crystal & space group & system & theory & remark & highest Γ-point phonon frequency [cm⁻¹] & measured \\
\hline
MgLa3O & Pm-3m & - & DFT-PBEsol & without LO-TO splitting & 342 & - \\
NiAgBi$_{4}$ & P4/mmm, No. 123 & - & MACE-MPA-0 (machine-learned potential) & without LO-TO splitting & 105 & - \\
Zr6CdGa & Pm-3 & - & SevenNet-l3i5 (machine-learned potential) & without LO-TO splitting & 198 & - \\
Mg$_{7}$S$_{2}$Se$_{3}$Te$_{2}$ & R3m, No. 160 & (0001)-plane biaxial strain: -1% & DFT-r2SCAN & without LO-TO splitting & 394 & - \\
CoNi2 & I4/mmm & +1% biaxial strain in the (001) plane, other dimensions held & SevenNet-0 (machine-learned potential) & without LO-TO splitting & 267 & - \\
K5CuO4 & C2/m & - & DFT-PBEsol & without LO-TO splitting & 485 & - \\
Cu$_{3}$UO$_{4}$ & I4/mmm, No. 139 & - & DFT-PBEsol & without LO-TO splitting & 494 & - \\
Co$_{3}$Pt & Pm$\bar{3}$m, No. 221 & - & DFT-PBEsol & without LO-TO splitting & 222 & - \\
Ba$_{4}$PBiO & I4mm, No. 107 & - & SevenNet-l3i5+D3(BJ) (machine-learned potential) & without LO-TO splitting & 258 & - \\
ZnSc2ZrN4 & I-4 & - & PBEsol0 & without LO-TO splitting & 715 & - \\
Al$_{3}$BN$_{3}$Sb & P3m1, No. 156 & - & MACE-MPA-0 (machine-learned potential) & without LO-TO splitting & 735 & - \\
In4GaAs5 & Imm2 & - & vdW-DF2 & without LO-TO splitting & 207 & In0.8Ga0.2As (alloy, F-43m): highest zone-centre phonon 250 cm⁻¹ (far-infrared reflectivity) \\
BaSr2Pb3S6 & C2/m & - & DFT-r2SCAN & without LO-TO splitting & 244 & - \\
TiPt4Al & Cmmm & +2% biaxial strain in the (001) plane & PET-MAD-S 1.6 (machine-learned potential) & without LO-TO splitting & 361 & - \\
CdGeAsSb & Cc & - & DFT-PBEsol & without LO-TO splitting & 250 & - \\
ordered AgTe$_{0.25}$S$_{1.75}$ & P1, No. 1 & (001)-plane biaxial strain: +1.2% & DFT-PBEsol & without LO-TO splitting & 418 & - \\